Crystal	Symmetry	Case	Theory	Remark	Ionization energy [eV]	experiment
karrooite (magnesium dititanate)	Cmcm, No. 63	(001) surface, d_slab = 15.2 Å	PBE	-	6.12	-
In2TeS	Pmn21	(100) surface, 8.5 Å film	HSEsol	-	5.92	-
TlBiSeTe	R3m, No. 160	(11-20) surface, d_slab = 8.7 Å	PBEsol	-	4.62	-
1T-platinum diselenide	-	isolated sheet, 1L	PBE+D3(BJ)	-	5.65	-
orthorhombic SZO	Pnma, No. 62	(100) surface, d_slab = 11.6 Å	PBEsol	-	5.92	-
chromium oxybromide	Pmmn, No. 59	isolated sheet, 1L	rev-vdW-DF2	-	5.41	-
ordered Hf0.5Zr0.5O2	I41/a, No. 88	(110) surface, d_slab = 5.4 Å	PBEsol	-	5.21	-
1T-HfSe2	P-3m1	sheet, 1 layer	LDA	-	5.70	-
monoclinic calcium acetylide-II	-	(010) surface, d_slab = 4.1 Å	PBE	-	5.83	-
ordered W0.5Mo0.5Te2	Pmmn, No. 59	isolated sheet, 2-layer	r2SCAN	-	4.86	-
GeSc2SeTe3	Imm2, No. 44	(010) surface, d_slab = 5.8 Å	HSE06	-	4.98	-
ordered Ge0.25Si0.75	Pmma, No. 51	(110) surface, 6.9 Å film with H-terminated surfaces	PBEsol	-	5.40	-
BiSbSeTe2	R3m	sheet, 3 layers	r2SCAN	doubtful	4.79	-
t-hafnia	-	(100) surface, d_slab = 16.2 Å	HSE06@PBE	-	6.86	-
Pb2SnSe3	I4/mmm	(100) surface, 4.3 Å film	optB86b-vdW	-	4.88	-
Rb2KScH6	Fm-3m, No. 225	(110) surface, d_slab = 13.0 Å	HSE03	-	5.23	-
In5GaSe6	Cm, No. 8	isolated sheet, 2-layer	LDA	doubtful	5.86	-
AsSbSTe2	R3m, No. 160	isolated sheet, 2-layer	PBE+D3	doubtful	4.59	-
ordered Sc0.5In0.5N	P4/mmm, No. 123	(110) surface, d_slab = 9.1 Å	revPBE	-	3.56	-
orthorhombic germanium monosulfide	Pnma, No. 62	isolated sheet, 3-layer	rev-vdW-DF2	-	5.10	GeS (orthorhombic (GeS-type, Pnma)): ionisation energy = 5.7 eV (photoemission)
ordered Ge0.8Si0.2	C2/m, No. 12	(100) surface, 11.6 Å film with H-terminated surfaces	PBE	-	4.62	-
tantala	Cmmm, No. 65	(010) surface, d_slab = 6.6 Å	PW91	-	5.68	-
titania	Pnma, No. 62	(001) surface, d_slab = 13.5 Å	PBE	-	6.59	TiO2 (P42/mnm): ionisation energy = 7.57 eV (single crystal, (001) face, UPS work function plus XPS valence-band edge)
rock-salt tin monoselenide	-	(110) surface, d_slab = 8.4 Å	LDA	-	4.78	SnSe (orthorhombic (GeS-type, Pnma)): ionisation energy = 4.92 eV ((100) face, XPS secondary cut-off)
HfTiO4	C2/m	(001) surface, 6.5 Å film	PBE	-	6.65	-
Ga2AlPAs2	P3m1, No. 156	(11-20) surface, d_slab = 4.0 Å	PBE0@PBE	-	6.26	-
MgLa2TiO6	P21/c	(010) surface, 11.3 Å film	LDA	-	6.03	-
SnGeSeTe	R3m, No. 160	(010) surface, d_slab = 8.4 Å	optB88-vdW	-	4.86	-
ordered Sn0.5Ge0.5O2	-	(001) thin film, ~8 Å thick ({101} of the parent tetragonal lattice)	LAK	-	7.67	-
Al2NP	R3m, No. 160	(11-20) surface, d_slab = 3.4 Å	PBE	-	5.86	-
Cd2SbPS6	-	isolated sheet	HSE06	doubtful	6.80	-
M'-YTaO4	P2/c	(010) surface, 16.6 Å film	PBE	-	7.55	-